First-principles data

KY2AsTe2 (space group P-3m1)
functional: r2SCAN+rVV10
formation energy: -1.69 eV/atom

Li2MgF4 (space group P4122)
functional: r2SCAN meta-GGA
formation energy: -3.44 eV/atom

LiAgBeSiS4 (space group I-4)
functional: PBE0
formation energy: -0.93 eV/atom

CsAlTe2 (space group I4/mcm)
functional: r2SCAN+rVV10
formation energy: -0.98 eV/atom

SmTa26C27 (space group P-3m1)
functional: r2SCAN meta-GGA
formation energy: -0.66 eV/atom

Ni4Pt7 (space group P-1)
functional: r2SCAN meta-GGA
formation energy: -0.09 eV/atom

PtIn7V7O28(SO4) (space group P1)
functional: r2SCANh
formation energy: -2.12 eV/atom

CaNb3C3 (space group I4132)
functional: r2SCAN meta-GGA
formation energy: -0.28 eV/atom

ordered InAs0.5P0.5 (space group I-42d)
functional: r2SCAN+rVV10
formation energy: -0.35 eV/atom

MgP4O11 (space group P-1)
functional: r2SCAN+rVV10
formation energy: -2.42 eV/atom

Ca3Nb4O14 (space group R-3m)
functional: r2SCAN meta-GGA
formation energy: -2.85 eV/atom

AgAl12O18 (space group P2/m)
functional: r2SCAN meta-GGA
formation energy: -3.08 eV/atom

Li5V4O12F (space group P21/c)
functional: r2SCAN+rVV10
formation energy: -2.57 eV/atom

Ir19Al16Si26 (space group I4/mmm)
functional: r2SCAN meta-GGA
formation energy: -0.64 eV/atom

WMo2N3 (space group P4/mmm)
functional: r2SCAN meta-GGA
formation energy: -0.46 eV/atom

K15CuSi16O16N16 (space group P1), spin-unpolarized
functional: r2SCAN meta-GGA
formation energy: -1.83 eV/atom

SrTh2Zr6N9 (space group C2/m)
functional: r2SCAN meta-GGA
formation energy: -1.78 eV/atom

ordered Li2SrGe0.8Si0.2O4 (space group C2)
functional: r2SCAN meta-GGA
formation energy: -2.53 eV/atom

B25C6N25 (space group P1)
functional: HSE06 hybrid DFT
formation energy: -1.15 eV/atom

PdSn2 (space group Fm-3m)
functional: DFT (PBEsol)
formation energy: -0.41 eV/atom
measured: PdSn2 (I41/acd): formation enthalpy = -150 kJ/mol (at 300 K, by direct drop calorimetry)

SrIn2O4 (space group Fd-3m)
functional: r2SCAN meta-GGA
formation energy: -2.18 eV/atom

Lu2SeS2 (space group Immm)
functional: r2SCAN+rVV10
formation energy: -2.25 eV/atom

NbWB (space group C2/m)
functional: r2SCAN meta-GGA
formation energy: -0.43 eV/atom

D019 Fe3Sn
functional: r2SCAN meta-GGA
formation energy: 0.07 eV/atom